First-principles data

| Compound | Symmetry | Case | Method | Result | experiment |
|---|---|---|---|---|---|
| Y$_2$Cu$_2$In | P4/mbm | - | HSE | density of states within about 0.2 eV of the Fermi energy 0.656 states/eV per atom | - |
| CuCo7 | P-6m2 | - | HISS | total magnetic moment per atom 1.78 μB per atom | - |
| anhydrous phase B (Mg$_{14}$Si$_5$O$_{24}$) | - | under biaxial strain of -1% in the (001) plane | rigid-ion Morse (force field) | E$_{strain}$ 1.914 meV per atom; mean in-plane stress (negative in compression) -3.104 GPa | - |
| Ta$_2$NbSiC$_4$ | P3m1 | - | r²SCAN | B$_0$ 213 GPa | - |
| Pd$_3$Ni$_4$ | Imm2 | NM calculation | HSE | calculated bandgap 0.00 eV | - |
| Hf$_2$NiSi$_2$ | C2/m | under biaxial strain of -2.4% in the (001) plane | r²SCAN | cell volume per atom 15.0 Å^3/atom | - |
| Ba$_2$ScTaO$_6$ | Pmm2 | - | PBE0 | calculated bandgap 3.24 eV | Ba2ScTaO6 (Fm-3m): band gap = 4.66 eV (powder, diffuse reflectance) |
| RbBe$_4$P$_3$ | R$\bar{3}$m | - | r²SCAN | electron band mass 0.34 m₀ | - |